{"formula": "Co4AsP3SeS3", "sg": "R3", "xc": "DFT (r2SCAN)", "calculated band gap [eV]": 1.22}
{"formula": "SrAuSi", "sg": "I-4m2", "xc": "hybrid DFT (HSE06)", "calculated band gap [eV]": 0.00}
{"formula": "β-InSe", "sg": "P63/mmc", "case": "+2% uniaxial strain along [1-100]", "experiment": "InSe (P63/mmc): band gap 1.34 eV (as the energy of the lowest free exciton, at 17 K, by optical absorption, on a single crystal)", "xc": "DD-r2SCANH", "calculated band gap [eV]": 1.47}
{"formula": "RbAlSe2", "sg": "I4/mcm", "xc": "hybrid DFT (HSE06)", "calculated band gap [eV]": 3.98}
{"formula": "Rb2InGaH4", "sg": "Amm2", "case": "in the K2InGaH4 lattice", "xc": "r2SCAN+D4", "calculated band gap [eV]": 1.34}
{"formula": "Ba3Sc4O9", "sg": "R-3", "case": "under biaxial strain of +4.5% in the (11-20) plane", "xc": "r2SCAN+rVV10", "calculated band gap [eV]": 3.71}
{"formula": "LuSeF", "sg": "P4/nmm", "xc": "RS-DDH", "calculated band gap [eV]": 2.15}
{"formula": "NaCaAlH6", "sg": "F-43m", "case": "in the NaSrAlH6 lattice", "xc": "DD-r2SCANH", "calculated band gap [eV]": 4.41}
{"formula": "Hf4W", "sg": "I4/m", "xc": "optB88-vdW", "calculated band gap [eV]": 0.00}
{"formula": "ordered Ge0.3Si0.7", "sg": "R3m", "case": "under biaxial strain of +0.75% in the (0001) plane", "experiment": "Ge0.3Si0.7 (alloy, amorphous): optical gap 1.5 eV (film, hydrogenated (a-SiGe:H), Tauc plot)", "xc": "DFT (r2SCAN)", "calculated band gap [eV]": 0.69}
{"formula": "Ga2Se5", "sg": "I4/m", "xc": "hybrid DFT (HSE06)", "calculated band gap [eV]": 2.34}
{"formula": "Mg2Ga2Se5", "sg": "P-3m1", "xc": "rev-vdW-DF2", "calculated band gap [eV]": 0.34}
{"formula": "scandium(III) sulfide", "sg": "R-3c", "experiment": "Sc2S3 (Fddd): band gap 2.78 eV", "xc": "EV93", "calculated band gap [eV]": 1.85}
{"formula": "lithium orthotantalate", "sg": "C2/m", "case": "under biaxial strain of +1% in the (001) plane", "experiment": "unstrained Li3TaO4 (alloy, Fm-3m): band gap 4.65 eV", "xc": "DFT-LDA", "calculated band gap [eV]": 2.69}
{"formula": "Cd3ZnSTe3", "sg": "Amm2", "xc": "TASK", "calculated band gap [eV]": 1.21}
{"formula": "LiPbCl3", "sg": "Pm", "xc": "DFT (r2SCAN)", "calculated band gap [eV]": 4.03}
{"formula": "SrCa2SSe2", "sg": "Immm", "case": "-3.6% biaxial strain in the (001) plane", "xc": "DD-RSH-CAM+SOC", "calculated band gap [eV]": 3.25}
{"formula": "CaZn2GaSi", "sg": "I4mm", "xc": "r2SCAN+SOC", "calculated band gap [eV]": 0.00}
{"formula": "HfTiSe2Te2", "sg": "P3m1", "xc": "r2SCAN+rVV10", "calculated band gap [eV]": 0.00}
{"formula": "YZnIn2", "sg": "C2/m", "xc": "LDA (VWN)", "calculated band gap [eV]": 0.00}
{"formula": "Fr2RbBiH2F4", "sg": "I4/mmm", "xc": "hybrid DFT (HSE06)", "calculated band gap [eV]": 3.10}
{"formula": "ReSeTe", "sg": "P3m1", "case": "in the CrSeTe lattice", "xc": "hybrid DFT (HSE06)", "calculated band gap [eV]": 0.00}
{"formula": "MgThN2", "sg": "Pmmn", "xc": "RS-DDH", "calculated band gap [eV]": 1.99}
{"formula": "BaSr3Bi2O", "sg": "Immm", "xc": "hybrid DFT (HSE06)", "calculated band gap [eV]": 1.32}
{"formula": "ordered Ga0.25Al0.75N", "sg": "P-43m", "case": "under biaxial strain of +0.75% in the (001) plane", "experiment": "Ga0.25Al0.75N (alloy, wurtzite, P63mc): band gap 5.25 eV (film, 300 K, deep-UV photoluminescence)", "xc": "vdW-DF2", "calculated band gap [eV]": 3.09}
{"formula": "potassium hexafluoroplatinate(V)", "sg": "R-3", "xc": "DFT (PBEsol)", "calculated band gap [eV]": 0.00}
{"formula": "Co2Ni4In2BC", "sg": "I4/mmm", "xc": "optB86b-vdW", "calculated band gap [eV]": 0.00}
{"formula": "ZrSc", "sg": "Pmma", "case": "superlattice period 3 + 3", "xc": "HISS", "calculated band gap [eV]": 0.00}
{"formula": "Cd2STe", "sg": "P-4m2", "case": "+3.6% uniaxial strain along [100]", "xc": "B3LYP", "calculated band gap [eV]": 1.52}
{"formula": "AuAsS2", "sg": "Pm", "case": "in the AuPS2 lattice", "xc": "PBE0", "calculated band gap [eV]": 1.72}
{"formula": "wurtz-stannite MgCu2SiSe4", "case": "sheared by +4.5% between the [010] and [100] axes", "xc": "B3LYP", "calculated band gap [eV]": 2.43}
{"formula": "Ca6STeSe4", "sg": "C2/m", "xc": "hybrid DFT (HSE06)", "calculated band gap [eV]": 2.83}